Calculated properties

- HfSeBr2 in R3m: r2SCAN (remark: doubtful: the cell is unstable against strain in DFT) single-crystal elastic constant C11 38.05 GPa, single-crystal elastic constant C12 46.50 GPa, single-crystal elastic constant C13 7.83 GPa, single-crystal elastic constant C33 12.92 GPa, single-crystal elastic constant C44 7.59 GPa
- La2Cu2CSi2 in C2/m: r2SCAN formation energy from the elements -0.38 eV/atom
- MnFe8Pt3Pd4 in P4mm, at the lattice parameters of MnFe8Co3Pd4: PBEsol bulk modulus 298 GPa
- UIr3 in Pm-3m: r2SCAN cell parameter a 4.024 angstrom, mass density 20.76 g/cm^3, mean NN distance 2.846 angstrom; vs experiment: a = 4.023 Å (Cu3Au type)
- DyPd2Pb in Fm-3m: PBEsol+U total magnetic moment per atom 1.24 μ_B/atom
- Cd4Be3S6Se in R3m: r2SCAN formation energy from the elements -0.81 eV/atom
- Ge2SSe in Pmn21: rev-vdW-DF2 calculated minimum direct energy gap 1.079 eV; vs experiment: Ge2SSe (alloy, Pnma): smallest direct gap 1.38 eV (polarised absorption and photoreflectance)
- Pt2Ni3Al5 in P2/m, uniaxial strain ∥ [001]: +1.2%: r2SCAN maximum distance from Pt to its first-shell neighbors 3.040 angstrom, mean transverse strain ε_trans -0.459 %